We ran GGA-PBE on AlZnMg14 (Amm2) and found that its ΔHf is 0.00 eV per atom.
When Ir3Zr2Li3B (R3m) (under uniaxial strain of -2.25% in the [0001] direction, other dimensions fixed) is calculated with GGA-PBEsol, the mean nearest-neighbour distance is 2.205 Å, the min. Zr–1NN distance is 2.533 Å and the first-shell Zr bond distance (max.) is 2.886 Å.
When spinel Y2CdS4 (Fd-3m) (-0.5% biaxial strain in the (001) plane) is calculated with GGA-PBEsol, the lowest zone-center optical phonon frequency (negative if imaginary) is 51.75 cm⁻¹.
When Nb2RbO6 (Fd-3m) is calculated with PET-OMat-S (machine-learned potential) (remark: without LO-TO splitting), the highest phonon wavenumber at q = 0 (without LO–TO splitting) is 789 cm⁻¹.
We ran GGA-PBE on InGa2BP4 (P3m1) (P3m1 order with 20% unlike pairs) and found that its density of electronic states g(E) within roughly 0.4 eV on either side of the Fermi level is 0.058 states/eV per atom.
When MgGeNBi (P3m1) is calculated with r²SCAN, the lowest zone-center optical phonon frequency (negative if imaginary) is 91.25 cm⁻¹.
We ran GGA-PBEsol on Al7N2P3As2 (Cm) (pressure: 1.5 GPa) and found that its theoretical direct gap Eg,dir is 0.819 eV.
We ran BLYP on Nb2BiK3O9 (P4mm) and found that its theoretical band gap is 0.00 eV.
We ran PET-OMat-S (machine-learned potential) on zinc-blende SnC (F-43m) and found that its average volume per atom is 16.4 Å3/atom.
We ran r²SCAN on AlAs and found that its theoretical band gap is 1.80 eV. When it is measured, the band gap is 2.15 eV (300 K).
When Si5GeN8 (Pm) is calculated with GFN1-xTB (tight binding), the direction-averaged hole mass mh (harmonic mean) is 1.849 m_0.
When antifluorite Mg2Sn (Fm-3m) is calculated with MS2, the G_VRH is 26.47 GPa, the VRH-averaged elastic modulus E is 66.31 GPa, the elastic tensor component C11 is 74.11 GPa, the elastic tensor component C12 is 29.93 GPa, the elastic tensor component C44 is 29.87 GPa and the Hill-averaged Poisson ratio is 0.253. When it is measured, the shear modulus is 34.2 GPa (single crystal, isotropic average of measured single-crystal elastic constants), the C11 is 82.4 GPa (sound velocities), the C12 is 20.8 GPa (300 K) and the C44 is 36.6 GPa (sound velocities).
When HfSSe (P3m1) (under +1.5% shear between [1-100] and [11-20]) is calculated with PBE+D3(BJ), the theoretical direct gap Eg,dir is 1.459 eV.
When α-GeSe (Pnma) (under uniaxial strain of +1.5% in the [001] direction, other dimensions fixed) is calculated with HSE, the theoretical band gap is 1.46 eV. Experiment gives unstrained GeSe (orthorhombic distorted rocksalt, Pnma) a band gap of 1.1 eV.
We ran r²SCAN on InGa2N3 (R3) (+1.6% uniaxial strain parallel to [0001]) and found that its average volume per atom is 12.9 Å3/atom.
We ran PBE+D3 on Ga4CaO7 (C2/c) ((001) in-plane biaxial strain of -2%) and found that its theoretical direct gap Eg,dir is 2.604 eV.
When Ru2CaSrO6 (I-42m) (+3% uniaxial strain parallel to [100]) is calculated with DFT-LDA, the magnetic moment is 0.25 Bohr magnetons per atom.
We ran GGA-PBE on PbHfBa2O6 (P4/mmm) ((001) in-plane biaxial strain of +2%) and found that its average volume per atom is 16.0 Å3/atom.
We ran MACE-MPA-0 (machine-learned potential) on Zr2LuYO7 (Imma) (remark: without LO-TO splitting) and found that its highest phonon wavenumber at q = 0 (without LO–TO splitting) is 756 cm⁻¹.
When InBN2 (P-6m2) (in the GaBN2 lattice) is calculated with WC, the theoretical band gap is 0.00 eV.
We ran r²SCAN on TaPb2BiO6 (C2/m) and found that its ρ_calc is 9.921 g/cm³, its mean nearest-neighbour distance is 2.133 Å, its unit-cell parameter a is 10.12 Å, its cell length b is 5.892 Å, its unit cell dimension c is 6.127 Å and its angle β between the conventional lattice vectors a and c is 124.4 deg.
When ScBSe3 (I-4m2) ((001) in-plane biaxial strain of +3%) is calculated with PET-MAD-S 1.6 (machine-learned potential), the elastic strain energy is 22.55 meV atom⁻¹ and the average of the two in-plane principal stresses (tension taken as positive) is 5.492 GPa.
When Cr2O3 (R-3c) (at 10 GPa) is calculated with GGA-PBE, the volume change is -4.307 %.
When Na2HCl (R-3m) ((0001) in-plane biaxial strain of -1.6%) is calculated with GGA-PBEsol, the ε(0) is 8.3.
When PdSe (P4_2/m) is calculated with SCAN (remark: doubtful: it includes the strain energy of another functional's geometry), the ΔHf is -0.39 eV per atom.
We ran optB86b-vdW on Nb2Hf7 (P-6m2) and found that its theoretical band gap is 0.00 eV.
We ran GGA-PBE on NbWMo2 (Cmm2) (+3% uniaxial strain along [100]) and found that its unit-cell parameter a is 3.288 Å, its cell length b is 4.495 Å, its unit cell dimension c is 8.989 Å, its ρ_calc is 11.71 g/cm³, its mean nearest-neighbour distance is 2.749 Å and its min. Nb–1NN distance is 2.785 Å.
When rock-salt NaBr (Fm-3m) ((001) in-plane biaxial strain of +3%) is calculated with PET-OMat-S (machine-learned potential) (remark: without LO-TO splitting), the highest phonon wavenumber at q = 0 (without LO–TO splitting) is 141 cm⁻¹. Experimentally, NaBr (Fm-3m) has a highest zone-centre phonon of 135 cm⁻¹ (film, far-infrared transmission).
We ran GGA-PBE on SnGe5N8 (F-43m) (-1.6% uniaxial strain along [001]) and found that its elastic strain energy is 2.007 meV atom⁻¹ and its σ (uniaxial, tension positive) is -3.426 GPa.
When V2CdO6 (C2/m) (in the ZnV2O6 lattice) is calculated with GGA-PBEsol (remark: doubtful), the direction-averaged hole mass mh (harmonic mean) is 2.372 m_0.
We ran PW91 on AlN (pressure: 3 GPa) (remark: without LO-TO splitting) and found that its highest phonon wavenumber at q = 0 (without LO–TO splitting) is 722 cm⁻¹. In experiments on AlN (F-43m), the highest zone-centre phonon is 646 cm⁻¹ (film, infrared spectroscopic ellipsometry).
We ran GGA-PBEsol on IrSbTe (Pca2_1) (remark: doubtful) and found that its ΔHf is -0.44 eV per atom.